Calculated properties

At the MS1 level, Ag3 Na1 Se4 Zr1 [P-43m] shows a volume of 27.8 Å³/atom. According to HSE, Ba1 Bi5 [C2/m] has a volume of 34.7 Å³/atom. According to r²SCAN, Ba1 O4 Sr3 [Cmmm] has a volume of 18.3 Å³/atom. According to MS-PBEl, RbHgBiBr6 [P312] has a volume of 42.4 Å³/atom. According to MACE-MPA-0 (machine-learned potential), Cd1 Ni2 Sr1 [R-3m] has a volume of 22.2 Å³/atom. At the rev-vdW-DF2 level, S1 Se1 Ti1 [Pmn2_1] shows a volume of 20.9 Å³/atom. According to SevenNet-l3i5 (machine-learned potential), Na2 S2 Se2 Sn1 Zr1 [P2/m] has a volume of 24.6 Å³/atom. At the SevenNet-l3i5 (machine-learned potential) level, As2 Ca1 O1 S3 [Cm] shows a volume of 22.8 Å³/atom. According to rSCAN, Be5 Hf1 [P6/mmm] has a volume of 10.1 Å³/atom. At the PET-MAD-S 1.6 (machine-learned potential) level, Ag2 Cs1 Rb1 Se2 [P4mm] shows a volume of 29.7 Å³/atom. At the GGA-PBEsol level, In2Al2As3Sb [Cm] shows a volume of 26.8 Å³/atom. At the r²SCAN level, Al1 As4 B1 In2 [R3m] shows a volume of 23.4 Å³/atom. According to PET-OMAD-S (machine-learned potential), Ag1 Au4 Ba2 Sb3 [P-4m2] has a volume of 25.2 Å³/atom. According to PET-OMAD-S (machine-learned potential), Cu2 O2 Sr1 [I4_1/amd] (ε_[001] = +2%, uniaxial) has a volume of 14.2 Å³/atom. Measurements on unstrained Mn3Pt (Pm-3m) find a volume of 14.08 Å³/atom (diffraction). At the GGA-PBEsol level, L12 Mn3Pt [Pm-3m] (-1.2% uniaxial strain along [110]) (remark: doubtful) shows a volume of 12.0 Å³/atom. According to GGA-PBEsol, C3 Ge2 Si4 Sn3 [Cm] has a volume of 18.4 Å³/atom. At the r²SCAN level, Be1 Hg2 Se5 Zn2 [I-4m2] (ε_[100] = -2.4%, uniaxial) shows a volume of 23.7 Å³/atom. At the LDA level, In2S2Se [Imm2] shows a volume of 25.3 Å³/atom. According to r²SCAN, Li2 Mg1 O2 Se2 Sr2 [I4/mmm] has a volume of 17.4 Å³/atom. According to r²SCAN, Cu1 Mg1 O2 [Cmme] (ε_[010] = -1.5%, uniaxial) has a volume of 9.3 Å³/atom. According to HSE, Al1 In1 O3 [P2_1/m] has a volume of 12.4 Å³/atom. At the MACE-MPA-0 (machine-learned potential) level, In2 Sb1 [P6_3/mmc] shows a volume of 27.9 Å³/atom. According to r²SCAN, AuIn3P2Te2 [P-4m2] has a volume of 29.4 Å³/atom. At the PET-MAD-S 1.6 (machine-learned potential) level, Mo1 O6 Sr2 W1 [P-1] shows a volume of 12.6 Å³/atom.